DFT results

Task: estimate the r²SCAN with spin–orbit coupling result for CoPd₆Cu [No. 225].
Answer: spin magnetisation 0.37 T

Task: estimate the DFT (r2SCAN) result for V3Rh4Cu [Pmma].
Answer: computed band gap 0.0 eV

Task: estimate the DFT (r2SCAN) result for Li₂CaCu₂As₂ [No. 166].
Answer: formation energy -0.8 eV per atom

Task: estimate the hybrid DFT (HSE06) result for RhTc₂O₈ [No. 12].
Answer: sizes of the largest moments within atomic spheres (Rh) 0.20 μB and sizes of the largest moments within atomic spheres (Tc) 0.15 μB

Task: estimate the r²SCAN+U result for Ca₂Fe₂₂O₃₃ [No. 1].
Answer: volume 11 Å³ per atom
Experimentally, Ca2Fe22O33 (R32) has a volume of 11.45 Å³/atom (diffraction).

Task: estimate the DFT (r2SCAN) result for Na2TlCdF8 [Pmmm].
Answer: electrons per atom (filled shells, Tl 6s) 0.6, band centre from the Fermi level (filled shells, Tl 6s) -4.60 eV, electrons per atom (filled shells, Tl 6p) 0.5, band centre from the Fermi level (filled shells, Tl 6p) -2.50 eV, electrons per atom (filled shells, Cd 4d) 9.9 and band centre from the Fermi level (filled shells, Cd 4d) -4.95 eV

Task: estimate the r²SCAN+rVV10 result for C15H12N2O2 [P-1].
Answer: mean Bader charge (C) 0.28 e, mean Bader charge (H) 0.07 e, mean Bader charge (O) -1.21 e and mean Bader charge (N) -1.29 e

Task: estimate the r²SCAN+rVV10 result for C₁₁H₁₃N₅O₄S [No. 2].
Answer: mean Bader charge (C) 0.58 e, mean Bader charge (H) 0.17 e, mean Bader charge (O) -1.27 e, mean Bader charge (N) -1.29 e and mean Bader charge (S) 3.03 e

Q: What does hybrid DFT (HSE06) give for K₃Mg₂SbO₆ [No. 12]?
A: The computed least direct gap is 5.22 eV, the computed band gap with spin-orbit coupling is 5.02 eV and the computed least direct gap with spin-orbit coupling is 5.21 eV.

Q: What does DFT (r2SCAN) give for YRh₃In₂ [No. 164]?
A: The permittivity at 633 nm (ε1) is 2.3 and the permittivity at 633 nm (ε2) is 16.

Q: What does DFT (r2SCAN) give for FeBe4Al [F-43m]?
A: The absorption of a small sphere in water (400 to 700 nm) is 11 μm²/μm³ and the absorption of a small sphere in water (700 to 1350 nm) is 4.1 μm²/μm³.

Task: estimate the DFT (r2SCAN) result for Y₂Rh₆BC [No. 225].
Answer: electrons per atom (filled shells, Y 4d) 1.9, band centre from the Fermi level (filled shells, Y 4d) -2.83 eV, electrons per atom (filled shells, Rh 4d) 8.2, band centre from the Fermi level (filled shells, Rh 4d) -2.63 eV, electrons per atom (filled shells, B 2p) 2.4 and band centre from the Fermi level (filled shells, B 2p) -4.34 eV